At the PBEsol level, ordered Ba0.25Ca0.75S (#123) shows a formation energy of -2.13 eV/atom.
At the PBEsol level, ScB3As4 (#115) shows a density of 4.891 g/cm³, a mean distance to the nearest neighbour of 2.137 Å, a lattice constant a of 3.335 Å, a lattice constant c of 11.51 Å and a mean distance from the Sc site to its 4 nearest neighbours of 2.719 Å.
According to PBEsol, B4PAsSb2 (#160) (-0.5% axial strain in the [11-20] direction) (remark: without LO-TO splitting) has a highest zone-center phonon of 761 cm-1.
At the PET-OMAD-S (machine-learned potential) level, ordered MgSi0.5Ge0.5O3 (#146) shows a bulk modulus of 184 GPa.
At the WC level, Cd5MgS4Se2 (#25) shows a hole mass (harmonic mean over directions) of 0.306 m_e.
At the PET-OMat-S (machine-learned potential) level, GaAl2P2Sb (#44) shows a shear modulus (Hill average) of 37.11 GPa, a Young's modulus (Hill average) of 93.76 GPa, a Poisson's ratio (Hill average) of 0.263, a Vickers hardness (empirical estimate) of 5.604 GPa, a longitudinal speed of sound in a polycrystal of 5.665 km/s and a transverse speed of sound in a polycrystal of 3.212 km/s.
According to rev-vdW-DF2, K3BiSe4 (#12) (at the lattice parameters of Ag3BiSe4) has a density of states within about 0.2 eV of the Fermi level of 0.731 states/eV per atom.
According to r2SCAN+rVV10, Ag2ZnSnS2Se2 (#42) has a calculated band gap of 0.21 eV.
At the r2SCAN level, SrIn2S4 (#97) shows a volume of 26.3 Å³/atom. When SrIn2S4 (Fddd) is measured, the volume is 25.66 Å³/atom (diffraction).
According to SCAN+rVV10, HfTiS4 (Pmn21) has a calculated band gap of 0.71 eV.
At the r2SCAN level, LaPt5Al2 (#139) shows a lowest optical phonon at the zone centre (negative if imaginary) of 59.64 cm⁻¹.
According to r2SCAN, RbGaGeBr6 (P312) has a density of 3.660 g/cm³, a mean distance to the nearest neighbour of 2.682 Å, a lattice constant a of 6.980 Å, a lattice constant c of 7.605 Å and a mean distance from the Ga site to its 6 nearest neighbours of 2.555 Å.
According to PBEsol, TiTa2Ru (#71) has a lowest optical phonon at the zone centre (negative if imaginary) of 144.4 cm⁻¹, an electron-phonon coupling constant λ of 0.280 and an electrons' mean free path at 300 K of 10.73 nm.
According to PBEsol, SrNiTeO6 (#149) has a hole mass (harmonic mean over directions) of 3.231 m_e, a shear modulus (Hill average) of 50.99 GPa, a Young's modulus (Hill average) of 132.0 GPa, an elastic constant C11 of 226.0 GPa and an elastic constant C12 of 96.57 GPa.
At the evGW@r2SCAN level, ordered In0.5Ga0.5N (#156) shows a calculated band gap of 1.38 eV. When In0.5Ga0.5N (alloy, wurtzite, P63mc) is measured, the band gap is 1.75 eV (film, 295 K, optical absorption).
At the HSE12s level, CuCoP (#216) (remark: doubtful: a missing or small moment may come from starting with too little spin, or none) shows a density of states within about 0.2 eV of the Fermi level of 0.567 states/eV per atom and a mean Fermi velocity of 6.617 10⁵ m/s.
At the PBEsol+DMFT level, MgVGe (P4/nmm) (at 2 GPa) shows a largest lasting moment of a d shell in the paramagnet of 0.305 μB, a largest instantaneous moment of a d shell of 1.916 μB and a mass enhancement of the quasiparticles of 1.349.
According to vdW-DF3-opt2, ordered GaTe0.25Se0.25S0.5 (#160) (remark: doubtful: the gap is so narrow that the bands may be inverted) has an electron effective mass of 0.12 m_e.
At the PBEsol level, SnGe2N4 (#74) ((010)-plane biaxial strain: +1.5%) shows a calculated smallest direct gap of 0.637 eV.
According to LDA, BaSn3Te4 (#221) has an elastic Debye temperature of 193.5 K.
At the PET-OMAD-S (machine-learned potential) level, CdS (Cmc21) shows a bulk modulus of 60 GPa. When CdS (wurtzite, P63mc) is measured, the bulk modulus is 62.7 GPa.
According to HSE06, K2CaMgAs2 (#115) has an electron effective mass of 0.18 m_e.
According to PBEsol, Mo3Bi (Pm-3n) (remark: without LO-TO splitting) has a highest zone-center phonon of 212 cm-1.
According to PBEsol, ordered CdSe0.375Te0.625 (#156) has a volume of 31.8 Å³/atom.
At the SCAN+rVV10 level, ScAuZnIn (#216) shows a formation energy of -0.59 eV/atom.
At the HSE06 level, VPt2Ag (#123) shows a bulk modulus of 193 GPa.
At the r2SCAN level, GeSi2 (#119) (-2.4% axial strain in the [001] direction) shows a mean transverse strain of 0.671 %.
At the r2SCAN level, CsHO (#36) (+3% biaxial (001) strain at constant perpendicular cell length) shows a static dielectric constant of 14.0.
According to PET-OMAD-S (machine-learned potential), NaBeSb (P-6m2) (remark: without LO-TO splitting) has a highest zone-center phonon of 529 cm-1.
According to PET-OMat-S (machine-learned potential), In4Ga2P3As3 (#156) (pressurized to 3 GPa) has a lowest optical phonon at the zone centre (negative if imaginary) of 29.50 cm⁻¹.
According to PBEsol+D3(BJ), LaHSe2 (#11) (remark: doubtful: it includes the strain energy of another functional's geometry) has a formation energy of -1.20 eV/atom.
According to r2SCAN, ZrSi2O6 (#162) (at the lattice parameters of ZrGe2O6) has a calculated smallest direct gap of 3.873 eV.